First-principles data

[RPBE] HfTiGe2Si2(100) slab in C2, 6.6 Å thick film: DOS within ~0.2 eV of E_F = 0.588 states/eV per atom
[PBEsol] ScAg, (110) film, about 7 Å thick: DOS within ~0.2 eV of E_F = 1.225 states/eV per atom
[PBE] AgAl3(010) slab in C2/m, 8.9 Å thick film: DOS within ~0.2 eV of E_F = 0.350 states/eV per atom
[r²SCAN] nickel monosilicide, (001)-oriented film, roughly 11 Å in thickness, outermost Ni sites occupied by Pt: DOS within ~0.2 eV of E_F = 0.305 states/eV per atom
[PBEsol] Si2CGe(11-20) slab in R3m, 8.8 Å thick film: DOS within ~0.2 eV of E_F = 0.275 states/eV per atom
[PBE] PtPdSi2(010) slab in Pmc21, 12.1 Å thick film: DOS within ~0.2 eV of E_F = 0.477 states/eV per atom
[LDA] MnGa2S4 in R3m, sheet, 1 layer: DOS within ~0.2 eV of E_F = 0.281 states/eV per atom, near-E_F spin polarization = 15.77 %, largest local magnetic moment (spin contribution) = 4.225 μ_B
[LDA (VWN)] L12-ordered CoPd3: DOS within ~0.2 eV of E_F = 1.723 states/eV per atom, near-E_F spin polarization = -64.07 %, largest local magnetic moment (spin contribution) = 2.067 μ_B; vs experiment: CoPd3 (alloy, Fm-3m): ordered moment 2 μB (for Co, neutron diffuse scattering)
[PBEsol] C49 TiSi2 in Cmcm, (001) surface, 3.6 Å film: DOS within ~0.2 eV of E_F = 0.738 states/eV per atom
[r2SCAN+rVV10] Ti2Ag(001) slab in I4/mmm, 11.9 Å thick film: DOS within ~0.2 eV of E_F = 1.469 states/eV per atom
[PBEsol] columbium(110) slab, 4.7 Å thick film: DOS within ~0.2 eV of E_F = 1.391 states/eV per atom
[PBE] CoNiB2 in Amm2: DOS within ~0.2 eV of E_F = 0.528 states/eV per atom, mean magnitude of the group velocity on the Fermi surface = 3.220 10⁵ m/s, Voigt–Reuss–Hill shear modulus = 130.4 GPa, polycrystalline Young's modulus (Hill) = 338.4 GPa, Poisson's ratio (Voigt–Reuss–Hill average) = 0.297, polycrystalline longitudinal elastic wave velocity v_l = 7.878 km/s
[PBEsol] MoC in P63/mmc: DOS within ~0.2 eV of E_F = 0.377 states/eV per atom, mean magnitude of the group velocity on the Fermi surface = 3.641 10⁵ m/s
[PBE] TaNiSi2 in Pmn21, (100) surface, 6.1 Å film: DOS within ~0.2 eV of E_F = 0.563 states/eV per atom
[PBEsol] TaMo2SbN2(110) slab in P4mm, 6.5 Å thick film: DOS within ~0.2 eV of E_F = 0.495 states/eV per atom
[PBEsol] holmium monobismuthide(001) slab in Fm-3m, 6.3 Å thick film (remark: doubtful): DOS within ~0.2 eV of E_F = 2.962 states/eV per atom, near-E_F spin polarization = -84.99 %